Simulation summary

Task: estimate the HISS result for Mg2O7V2 (P-1) (uniaxially strained by +1% along [010]).
Answer: mean atomic volume 12 Å3/atom
Measurements on unstrained Mg2O7V2 (P-1) find a volume of 12.13 Å³/atom (diffraction).

Task: estimate the DFT (PBEsol) result for AlGd3O (P-4m2).
Answer: calculated energy gap 0.0 eV

Task: estimate the revTPSS result for As2GeHf6 (P3).
Answer: calculated energy gap 0.0 eV

Task: estimate the HLE17 result for Pb2Cu2ZnO2S2 (I4/mmm).
Answer: CBM effective mass 0.39 m₀

Q: What does DFT (r2SCAN) give for Ca2Cd3Cu2 (C2/m) (biaxially strained by -0.8% in the (001) plane)?
A: The unit cell dimension a is 10.17 Å, the b is 4.324 Å, the lattice constant c is 7.523 Å, the mass per unit volume is 5.991 g/cm^3, the mean distance to the closest neighbouring atom is 2.771 Å and the d_min(Cd–first shell) is 2.679 Å.

Q: What does PBEsol+U give for EuRh2 (Fd-3m) (-3.6% biaxial strain in the (001) plane)?
A: The net spin moment is 2.2 μB per atom.

Task: estimate the rev-vdW-DF2 result for CaLaTe4Y2 (P2/m) (uniaxially strained by +0.8% along [001]).
Answer: N(E) within ~0.2 eV of EF 0.509 states/eV per atom, E(ε) − E(0) 0.190 meV/atom and uniaxial normal stress (compression negative) 0.283 GPa

Task: estimate the DFT (r2SCAN) result for AuBiOS (Cmme).
Answer: calculated energy gap 0.0 eV

Q: What does DFT (r2SCAN) give for Co6FeV (P-6m2) (remark: doubtful: the run may have ended in a false, metastable or unconverged electronic or spin state)?
A: The C11 is 83.03 GPa, the C12 is 432.2 GPa, the C13 is 108.7 GPa, the C33 is 319.4 GPa and the C44 is 65.02 GPa.

Q: What does DFT (PBEsol) give for Pb4S3Se2Te3Zn4 (Pm) (at the lattice parameters of Pb4Sn4Se2Te3S3) (remark: doubtful: a control may not isolate what it is meant to, or may not be quite as described)?
A: The harmonic mean of the directional hole effective masses is 0.853 m₀.

Task: estimate the DFT-LDA result for HgMg2S2Te (P3m1) (uniaxially strained by +0.5% along [0001]).
Answer: E(ε) − E(0) 0.113 meV/atom and uniaxial normal stress (compression negative) 0.275 GPa

Q: What does HISS give for Ag4SrZn (P-6m2) (biaxially strained by +2% in the (0001) plane) (remark: doubtful)?
A: The N(E) within ~0.2 eV of EF is 0.381 states/eV per atom.

Q: What does GW (G0W0 from HSE06) give for Ag2MgSnS4 (Ama2)?
A: The calculated direct band gap is 1.644 eV.

Q: What does AM05 give for O8SnSr2Ti2 (C2/m) (at the lattice parameters of Ca2Ti2SnO8)?
A: The calculated energy gap is 2.9 eV.

Task: estimate the DFT (PBEsol) result for MgPt2Zr (P42/mmc).
Answer: enthalpy of formation -0.9 eV atom⁻¹

Q: What does rev-vdW-DF2 give for Mo3S2Se6Ti (P3m1)?
A: The reflectance (589 nm) is 44.93 %, the refractive index at 589 nm is 4.777, the extinction coefficient κ (λ = 589 nm) is 1.153, the refractive index at 193 nm is 1.334 and the extinction coefficient κ (λ = 193 nm) is 1.891.